cubic ScPb2TaO6 (Fm-3m) (at 3 GPa) was studied in PET-MAD-S 1.6 (machine-learned potential), where its atomic volume equals 13.2 A^3/atom.
Experimentally, CO2 (Pa-3) has a volume of 14.82 Å³/atom (150 K, diffraction). CO2 (Fm-3m, #225) was studied in DFT-LDA, where its atomic volume equals 7.0 A^3/atom.
Within r²SCAN, CuCN (P6mm, #183) ((11-20)-plane biaxial strain: +2.4%) is found to have an atomic volume of 16.4 A^3/atom.
Within GGA-PBEsol, Pd8Hf (I4/mmm, #139) (+3% [001] uniaxial strain) is found to have an atomic volume of 15.1 A^3/atom.
Experiment gives SiBr4 (P21/c) at ambient pressure a volume of 33.91 Å³/atom (147 K, diffraction). Within r²SCAN+D3(BJ), SiBr4 (C2/c) (at 8 GPa) is found to have an atomic volume of 24.0 A^3/atom.
Within MACE-MPA-0+D3(BJ) (machine-learned potential), AuCa2O2Cl (R-3m, #166) ((0001)-plane biaxial strain: -1%) is found to have an atomic volume of 18.7 A^3/atom.
Bi2OS2 (P4/nmm) (at 2 GPa) was studied in PET-MAD-S 1.6+D3(BJ) (machine-learned potential), where its atomic volume equals 21.0 A^3/atom.
SnPb2SiSb4 (I-4, #82) was studied in GGA-PBEsol, where its atomic volume equals 27.4 A^3/atom.
Within PET-OMat-S (machine-learned potential), NiRh3 (P6_3/mmc, #194) is found to have an atomic volume of 13.4 A^3/atom.
InNiIrMg (F-43m, #216) was studied in PET-OMat-S (machine-learned potential), where its atomic volume equals 15.6 A^3/atom.
Within HSE12s, Al2Cu3La (P6/mmm, #191) is found to have an atomic volume of 17.5 A^3/atom.
Ni6GaZr (P4/mmm, #123) was studied in r²SCAN+rVV10, where its atomic volume equals 11.8 A^3/atom.
Zn3Hg2MgTe6 (P3m1, #156) ((10-10)-plane biaxial strain: -3.6%) was studied in SevenNet-l3i5 (machine-learned potential), where its atomic volume equals 31.7 A^3/atom.
C4H7BrINO2 (Cc, #9) was studied in GGA-PBEsol, where its atomic volume equals 14.2 A^3/atom.
Within PBEsol+D3(BJ), Cu3PO4 (P-43m, #215) is found to have an atomic volume of 10.9 A^3/atom.
Within HISS, FeRb2Se2 (Ibam, #72) (remark: doubtful: it relaxed to a cell whose proportions differ from the given one's by over 8%) is found to have an atomic volume of 33.2 A^3/atom.
Within r²SCAN, SnFeNbLi (F-43m, #216) ((001)-plane biaxial strain: +0.5%) is found to have an atomic volume of 14.4 A^3/atom.
AlCuPt2 (Pmmm, #47) was studied in SevenNet-0 (machine-learned potential), where its atomic volume equals 14.1 A^3/atom.
Within HSE, K2SiAsP (Ima2, #46) is found to have an atomic volume of 28.6 A^3/atom.
Within r²SCAN+D3(BJ), C6H12Se2 (P-1, #2) (under an applied pressure of 2 GPa) is found to have an atomic volume of 9.0 A^3/atom.
Within r²SCAN, GaNiSc (P-62m, #189) is found to have an atomic volume of 15.4 A^3/atom.
Zr3Ga4 (Immm) was studied in GGA-PBEsol, where its atomic volume equals 18.2 A^3/atom.
Ag3AuBa2Ge4 (P-4m2, #115) (under an applied pressure of 3 GPa) was studied in GGA-PBEsol, where its atomic volume equals 21.5 A^3/atom.
Within PET-OMat-S (machine-learned potential), Sc4Ge2N (I4/mmm, #139) is found to have an atomic volume of 18.5 A^3/atom.